Computed values

crystal; space group; system; functional; remark; result; experiment
monoclinic B6N5As; #8; under 4 GPa; GFN1-xTB (tight binding); -; volume 7.1 Å³/atom; -
Li2TaOsO6; R3; -; LAK; doubtful: it includes the strain energy of another functional's geometry; formation energy -2.32 eV/atom; -
hexagonal TaN; #189; -; PBE; -; volume 11.5 Å³/atom; volume = 11.34 Å³/atom (diffraction)
Ga4SbAs3; P-43m; -; PET-OMat-S (machine-learned potential); -; volume 25.4 Å³/atom; -
rhombohedral TiMoC2; #166; under uniaxial strain of +2.4% in the [0001] direction; r2SCAN; -; volume 10.3 Å³/atom; -
rhombohedral TaNb4C5; #166; -; PBE; -; volume 11.3 Å³/atom; -
rhombohedral LiAgNb2O6; #146; -; MACE-MPA-0 (machine-learned potential); -; formation energy -2.27 eV/atom; -
orthorhombic PtPd5; #47; -; PBE; -; calculated band gap 0.00 eV; -